Calculated properties

Crystal & Symmetry & System & Functional & Volume [Å3/atom] & experiment \\
\hline
BrF$_5$RbRu & P$\bar{1}$ & - & r2SCAN+rVV10 & 18.3 & - \\
LaPtZn$_2$ & Cmcm & NSP calculation & r2SCAN meta-GGA & 20.0 & - \\
B$_2$Li$_2$O$_5$Zn & Pna2$_1$ & - & HSE06 hybrid DFT & 7.9 & - \\
LiO$_3$Sb & C2/m & - & HSE06 hybrid DFT & 11.6 & LiO3Sb (Pnna): volume = 10.78 Å³/atom (diffraction) \\